Computed values

orthorhombic La3Co2Sn7 (Cmmm, no. 65) / DFT (PBE) / modulus of elasticity in shear: 36.9 GPa / Young's modulus (Y): 95 GPa
tetragonal Fr2Rb2OBr2 (I4/mmm, no. 139) / r2SCAN+rVV10 / mass density: 4.87 g/cc / energy relative to the most stable decomposition products: 8 meV per atom
tetragonal LaPt2BeSi (P4/nmm, no. 129) / DFT (PBE) / enthalpy of formation: -0.93 eV/atom
orthorhombic BaNb2O6 (Pbam, no. 55) / HSE06 hybrid DFT / calculated E_g (direct): 4.71 eV / mass density: 5.60 g/cc / energy relative to the most stable decomposition products: -52 meV per atom [lab value: BaNb2O6 (phase not stated): density = 5.44 g/cm³; BaNb2O6 (C2221): band gap = 3.84 eV (powder, diffuse reflectance)]
tetragonal CsMgP (P4/nmm, no. 129) / r2SCAN+rVV10 / enthalpy of formation: -0.81 eV/atom
orthorhombic PbICl (Pnma, no. 62) / DFT (PBE) / enthalpy of formation: -0.91 eV/atom
tetragonal Sr3Fe2O5Br2 (I4/mmm, no. 139) / r2SCAN meta-GGA / mass density: 4.99 g/cc / energy relative to the most stable decomposition products: -20 meV per atom / cohesive energy (E_coh): 5.06 eV/atom
tetragonal LiCo2S2 (P4mm, no. 99) / r2SCAN meta-GGA / enthalpy of formation: -0.64 eV/atom